At the DFT-PBE level, Cl_{S} in tetragonal CdS (space group I-4m2) ((001)-oriented, in-plane biaxial strain of -0.5%, 1 of 16 sites doped) shows a lattice constant a of 4.174 Å, a lattice constant c of 6.069 Å, a mean distance from the doped site to its 4 nearest neighbours of 2.813 Å and a change in volume per atom of 1.594 %.

At the DFT (LDA) level, Ge_{Al} (4-fold site) in cubic Pt3Al7 (space group Im-3m) (7.14% Ge doping) shows a lattice constant a of 8.690 Å, a mean distance from the doped site to its 4 nearest neighbours of 2.576 Å and a change in volume per atom of 0.305 %.

At the rev-vdW-DF2 level, V substituting for Mo in MoNbTe4 (space group P-6m2) (1 in 4) shows a lattice constant a of 3.612 Å, a lattice constant c of 13.70 Å, a mean distance from the doped site to its 6 nearest neighbours of 2.701 Å and a change in volume per atom of -0.317 %.

According to DFT-PBE, trigonal ordered Mg0.25Cd0.25Zn0.5O (space group P3m1) has a lattice constant a of 3.362 Å and a lattice constant c of 10.97 Å.

At the DFT (r2SCAN) level, Ge substituting for Ga (site 1 of 2) in Ga4AlSb5 (space group Imm2) (12.5% Ge) shows a lattice constant a of 4.378 Å, a lattice constant b of 21.86 Å, a lattice constant c of 6.153 Å, a mean distance from the doped site to its 4 nearest neighbours of 2.719 Å and a change in volume per atom of 1.383 %.

At the r²SCAN+D3(BJ) level, trigonal NbSnS4 (space group P3m1) shows a lattice constant a of 3.521 Å and a lattice constant c of 11.89 Å.

According to DFT-PBE, N_{C} (site 2 of 3) in 6H-SiC (space group P6_3mc) (16.7% N doping) has a lattice constant a of 3.094 Å, a lattice constant c of 15.00 Å, a mean distance from the doped site to its 4 nearest neighbours of 1.881 Å and a change in volume per atom of -1.258 %.

In experiments on CaGa (Cmcm), a = 4.193, b = 11.447, c = 4.385 Å (diffraction, on the paper's own axes). At the DFT-PBEsol level, orthorhombic CaGa (space group Cmcm) shows a lattice constant a of 3.946 Å, a lattice constant b of 11.47 Å and a lattice constant c of 4.383 Å.

According to DFT (r2SCAN), Ag substituting for Li (site 1 of 2) in Li6CuAl (space group P-6m2) (5.56% Ag) (remark: doubtful) has a lattice constant a of 5.635 Å and a lattice constant c of 4.619 Å.

According to DFT-PBEsol, a sheet of ZrTi3Te4P2 has a lattice constant a of 3.631 Å, a lattice constant b of 6.295 Å and a height between the outermost atoms of 6.418 Å.

At the DFT-PBE level, C_{N} (next to 4 In and 2 Sc) in tetragonal Sc2InN3 (space group I4/mmm) (1/15 substitution) shows a lattice constant a of 3.230 Å, a lattice constant c of 13.99 Å, a mean distance from the doped site to its 6 nearest neighbours of 2.304 Å and a change in volume per atom of 0.757 %.

At the DFT-PBEsol level, K6CTe (space group C2/m) shows a lattice constant a of 9.549 Å, a lattice constant b of 5.501 Å, a density of 1.712 g/cm³, a mean distance to the nearest neighbour of 3.113 Å and a mean distance from Te to its 6 nearest neighbours of 3.409 Å.

According to DFT-PBE, InGaTe2 (space group P2/m) has a lattice constant a of 7.412 Å, a lattice constant b of 4.406 Å and a lattice constant c of 10.51 Å.

At the DFT-PBEsol level, B20 NiSi shows a lattice constant a of 4.469 Å.

According to DFT-PBEsol, hexagonal IrCu (space group P-6m2) has a lattice constant a of 2.655 Å, a lattice constant c of 4.275 Å, a density of 16.28 g/cm³, a mean distance to the nearest neighbour of 2.630 Å and a shortest distance between two atoms of 2.630 Å.

At the DFT (r2SCAN) level, Hg_{B} (site 4 of 4) in monoclinic B6P5N (space group Cm) (1/24 substitution) shows a lattice constant a of 5.455 Å, a lattice constant b of 9.449 Å, a lattice constant c of 5.402 Å, a mean distance from the doped site to its nearest neighbour of 2.198 Å and a change in volume per atom of 3.677 %.